DFT-HSE06 gives TlCaSbBr₆ (space group P312, No. 149) an E_f of -1.30 eV atom⁻¹.

DFT-r2SCAN gives MnFe₃Co₃Pt (space group Pmm2, No. 25) (+2.4% biaxial strain in the (010) plane) a first-shell Co bond distance (max.) of 3.056 Å and an εzz (z normal to the (010) plane) of -1.706 %.

PET-OMat-S (machine-learned potential) gives silver aluminium sulfide (space group Fdd2, No. 43) an average volume per atom of 21.6 Å^3/atom. Measurements on AgAlS2 (P3m1) find a volume of 18.14 Å³/atom (diffraction).

DFT-PBEsol gives NaLaSn₂O₆ (space group P4/mmm, No. 123) an E_f of -2.17 eV atom⁻¹.

DFT (LDA) gives a sheet of ZnCl2 (+0.75% biaxial strain in its plane) (remark: without LO-TO splitting) a highest optical phonon frequency at Γ of 286 cm^-1.

rVV10 gives Ca₂CrO₃Br (space group P4/nmm, No. 129) (remark: not the ground state) a magnetic moment of 0.43 μ_B/atom.

DFT-r2SCAN gives K3MnCl5 (space group I4/mcm) (spins ferromagnetic) a largest atomic spin magnetic moment of 4.374 μ_B.

DFT-PBEsol predicts that Os₂Rh₅Cu (space group I4/mmm, No. 139) has an electronic density of states near the Fermi level (within about 0.4 eV) of 1.291 states/eV per atom.

DFT-PBEsol predicts that SrMg₂Ir₄Si₄ (space group I4̄2m, No. 121) has an average volume per atom of 17.8 Å^3/atom.

TM predicts that Ga₄NPAs₂ (space group P3m1, No. 156) (at 2 GPa) has an electronic density of states near the Fermi level (within about 0.2 eV) of 0.076 states/eV per atom.

DFT-r2SCAN gives Hg2ZnTe3 (space group Immm) an average volume per atom of 26.8 Å^3/atom.

DFT-PBEsol predicts that Ga3In4As4Sb3 (space group R3m) has an E_f of -0.17 eV atom⁻¹.

DFT-PBEsol predicts that Fe3Ir8 (space group C2/m) (+3.38% shear strain between [001] and [010]) has an electronic density of states near the Fermi level (within about 0.4 eV) of 1.055 states/eV per atom, a spin polarisation near the Fermi level of 0.98 %, a largest atomic spin magnetic moment of 2.356 μ_B, an E(ε) − E(0) of 10.37 meV/atom and a shearing stress of 7.458 GPa.

DFT-r2SCAN gives Sr₂CdAuZn₄ (space group Pm, No. 6) an electronic density of states near the Fermi level (within about 0.2 eV) of 0.527 states/eV per atom.

DFT-HSE06 predicts that Na₄K₂I₅Cl (space group C2/m, No. 12) has a calculated minimum vertical band gap of 4.500 eV and an orientationally averaged effective hole mass (harmonic average) of 0.986 m₀.

mBEEF gives Sn8GeSi7 (space group P-4) (remark: doubtful: it includes the strain energy of another functional's geometry) an E_f of 0.15 eV atom⁻¹.

HSE12 predicts that LaPdPtGe₂ (space group I4̄m2, No. 119) (on the lattice of CaPdPtGe2) has an electronic density of states near the Fermi level (within about 0.2 eV) of 0.379 states/eV per atom.

DFT-HSE06 predicts that CoNi₃Cu₄ (space group Cmm2, No. 35) (remark: doubtful: the cell isn't fully relaxed) has a magnetic moment of 0.65 μ_B/atom.

DFT-r2SCAN gives RuPd₃Ir₂Si₃ (space group Cm, No. 8) an electronic density of states near the Fermi level (within about 0.4 eV) of 0.618 states/eV per atom and a ΔE vs. Amm2 order of 1.158 meV/atom.

HSE06+D3 predicts that Ti2Br5Cl (space group Amm2) has a calculated minimum vertical band gap of 1.653 eV.

DFT-PBEsol gives LiInGeSe₄ (space group I4̄, No. 82) an E_f of -0.58 eV atom⁻¹.

DFT-r2SCAN predicts that GaVO4 (space group I41/amd) has an E_f of -2.23 eV atom⁻¹.

DFT-HSE06 gives Sc₃GaAl₃P₇ (space group R3m, No. 160) a calculated minimum vertical band gap of 2.237 eV.

DFT-r2SCAN predicts that In₄BAs₃Sb₂ (space group Cm, No. 8) has a mean distance between the indium site and the 4 closest atoms of 2.694 Å.

DFT-r2SCAN gives Sc₆BC (space group P2/m, No. 10) (-0.8% biaxial strain in the (001) plane) an average volume per atom of 20.4 Å^3/atom.

DFT-r2SCAN predicts that La3Cu2Ga4 (space group C2/m) has a calculated density of 6.783 g/cc, an average nearest-neighbor distance of 2.748 Å, a unit-cell parameter a of 11.05 Å, a lattice parameter b of 4.481 Å, a cell parameter along the c axis of 8.608 Å and a β angle of the conventional unit cell of 109.1 °.

HSE06+D3(BJ) gives C₁₆H₂₂Br₆F₂N₂Sn (space group P1̄, No. 2) a calculated band gap Eg of 3.32 eV. When it is measured, the optical gap is 2.58 eV.

TM predicts that Ti2VSSe5 (space group P3m1) (remark: doubtful: it includes the strain energy of another functional's geometry) has an E_f of -1.06 eV atom⁻¹.

TM predicts that Ti₅C₄ (space group I4/m, No. 87) (remark: doubtful: it includes the strain energy of another functional's geometry) has an E_f of -0.91 eV atom⁻¹.

WC gives SnSiO₄ (space group P4₁22, No. 91) (remark: doubtful: it includes the strain energy of another functional's geometry) a ΔE vs. F4̄3m order of 27.97 meV/atom.

DFT-PBEsol gives Ga5Al3As8 (space group R3m) (-0.5% uniaxial strain along [11-20]) an effective mass of electrons of 0.05 m₀.

HISS predicts that niobium ditelluride (space group P6̄m2, No. 187) (-3% uniaxial strain along [1-100]) has an electronic density of states near the Fermi level (within about 0.4 eV) of 0.633 states/eV per atom.